Calculated properties

compound  space group  measured  method  remark  volume [Å³/atom]
CuZr2  No. 12  CuZr2 (I4/mmm): volume = 19.33 Å³/atom (diffraction)  SevenNet-l3i5 (machine-learned potential)  doubtful: it relaxed to a cell whose proportions differ from the given one's by over 8%  19.7